First-principles data

Within PET-OMAD-S+D3(BJ) (machine-learned potential), trigonal GaIn<sub>2</sub>ScN<sub>4</sub> (P3m1, No. 156) (external pressure of 7.5 GPa) is found to have a volume per atom of 13.2 A^3/atom.

Within DFT-r2SCAN, orthorhombic HfSi<sub>2</sub>O<sub>6</sub> (C222, No. 21) is found to have an electron band mass of 0.56 m₀.

B2 nickel monoaluminide (Pm-3m, No. 221) was studied in DFT (LDA), where its C<sub>44</sub> equals 134.3 GPa, its Poisson's ratio (Hill) equals 0.300, its longitudinal sound velocity v<sub>l</sub> (polycrystalline) equals 6.822 km/s, its polycrystalline transverse sound velocity equals 3.647 km/s and its θ<sub>D</sub>^el equals 539.4 K. In the lab, it shows a C44 of 112 GPa (B2, single crystal, 298 K) and a Poisson's ratio of 0.31 (CsCl type (B2)).

Within DFT-PBEsol, tetragonal V<sub>2</sub>InLaO<sub>8</sub> (I-4m2, No. 119) (in the LaYV<sub>2</sub>O<sub>8</sub> lattice) is found to have a mean nearest-neighbour distance of 1.828 Å and a ⟨d<sub>NN</sub>⟩ (In site, 8-fold coordination) of 2.379 Å.

Within rev-vdW-DF2, trigonal WPdS<sub>3</sub>Se (P3m1, No. 156) (external pressure of 3 GPa) is found to have an a-axis lattice constant of 3.348 Å, a length of lattice vector c of 11.11 Å, a crystal density of 7.166 g/cc and a mean nearest-neighbour distance of 2.422 Å.

trigonal InAgNi (P3m1, No. 156) (-1% uniaxial strain parallel to [1-100]) was studied in DFT-PBEsol, where its volume per atom equals 15.6 A^3/atom.

Within optB88-vdW, hexagonal Ga<sub>4</sub>Ti<sub>5</sub> (P6<sub>3</sub>/mcm, No. 193) (+1% uniaxial strain parallel to [0001]) is found to have a theoretical energy band gap of 0.00 eV.

Within PET-MAD-S 1.6 (machine-learned potential), cubic barium metal (Ba) (Im-3m, No. 229) is found to have a volume per atom of 63.0 A^3/atom. As measured, Ba (Im-3m) has a volume of 63.44 Å³/atom (300 K, diffraction).

Within DFT (LDA), AlFeO3 (R3c) (remark: not the ground state; doubtful: it includes the strain energy of another functional's geometry) is found to have an E<sub>f</sub> of -2.33 eV atom⁻¹.

Within DFT-r2SCAN, tetragonal GeSc<sub>2</sub>Se<sub>2</sub>Te<sub>2</sub> (I-4m2, No. 119) is found to have a volume per atom of 26.2 A^3/atom.

CuPt-ordered GaInP<sub>2</sub> (R3m, No. 160) was studied in revPBE, where its theoretical direct gap E<sub>g</sub>,dir equals 0.890 eV. When it is measured, the band gap is 1.8 eV (CuPt-ordered, 298 K, approximate, spontaneously ordered sample).

Within DFT-PBE, rhombohedral SnPbO<sub>2</sub> (R3m, No. 160) (biaxially strained by -3% in the (0001) plane) is found to have a theoretical energy band gap of 1.14 eV.

rhombohedral Pb<sub>2</sub>SeTe (R-3m, No. 166) (biaxially strained by -1% in the (0001) plane) was studied in DFT (LDA), where its theoretical direct gap E<sub>g</sub>,dir equals 0.369 eV. When unstrained PbSe0.5Te0.5 (alloy, Fm-3m) is measured, the band gap is 0.3 eV (300 K, optical gap).

Within DFT-PBEsol, orthorhombic CdSrAsBr (Pmm2, No. 25) (in the SrCdAsI lattice) (remark: without LO-TO splitting) is found to have a highest-frequency Γ mode without LO–TO splitting of 241 1/cm.

Within DFT-r2SCAN, orthorhombic SrSi<sub>6</sub>N<sub>8</sub> (Imm2, No. 44) (-1.5% uniaxial strain parallel to [001]) is found to have a maximum first-shell bond length around silicon of 1.759 Å and an average lateral strain of 0.273 %.

monoclinic GeSi<sub>3</sub>C<sub>4</sub> (Cm, No. 8) (biaxially strained by +1% in the (001) plane) was studied in GFN1-xTB (tight binding), where its density of electronic states g(E) within roughly 0.2 eV on either side of the Fermi level equals 0.166 states/eV per atom, its E(ε) − E(0) equals 2.101 meV atom⁻¹ and its mean in-plane stress σ<sub>∥</sub> (positive = tensile) equals 2.825 GPa.

triclinic Na<sub>5</sub>H<sub>7</sub>Se<sub>4</sub>O<sub>18</sub> (P-1, No. 2) (biaxially strained by +2.4% in the (010) plane) was studied in HSE06@PBE, where its theoretical energy band gap equals 5.63 eV.

Within DFT-PBEsol, monoclinic Pt<sub>4</sub>GeSi<sub>3</sub> (Pm, No. 6) (biaxially strained by +1% in the (010) plane) is found to have an a-axis lattice constant of 5.684 Å, a b lattice parameter of 3.579 Å, a length of lattice vector c of 6.032 Å, a crystal density of 12.69 g/cc, a mean nearest-neighbour distance of 2.436 Å and a minimum distance from Ge to its nearest neighbors of 2.514 Å.

Within DFT-r2SCAN, monoclinic SnHfCd<sub>4</sub>O<sub>8</sub> (P2/m, No. 10) (external pressure of 5 GPa) is found to have a volume per atom of 12.5 A^3/atom.

Within DFT-PBE, orthorhombic Bi<sub>3</sub>NiSr<sub>3</sub> (Cmce, No. 64) is found to have an E<sub>f</sub> of -0.61 eV atom⁻¹.

triclinic Zn<sub>4</sub>SiGe<sub>3</sub>N<sub>8</sub> (P1, No. 1) (-2.4% uniaxial strain parallel to [010]) was studied in DFT-PBE, where its volume per atom equals 11.9 A^3/atom.

rhombohedral NbTaAg<sub>2</sub>O<sub>6</sub> (R3, No. 146) (biaxially strained by -1% in the (11-20) plane) was studied in DFT-PBE, where its volume per atom equals 12.4 A^3/atom.

Within DFT-r2SCAN, rhombohedral MoV<sub>3</sub>O<sub>6</sub> (R3, No. 146) (+2.4% (0001) biaxial strain, out-of-plane dimension fixed) (remark: doubtful: the cells may be in different spin or electronic states, so their differences needn't come from the stated change) is found to have a density of electronic states g(E) within roughly 0.2 eV on either side of the Fermi level of 0.700 states/eV per atom, an electron spin polarization in an energy window around E<sub>F</sub> of 35.80 %, a largest atomic spin magnetic moment of 1.924 Bohr magnetons and an E(ε) − E(0) of 76.52 meV atom⁻¹.

trigonal NiCo<sub>2</sub>Mn<sub>3</sub> (P-3m1, No. 164) was studied in PW91, where its net spin moment equals 2.19 μ_B/atom.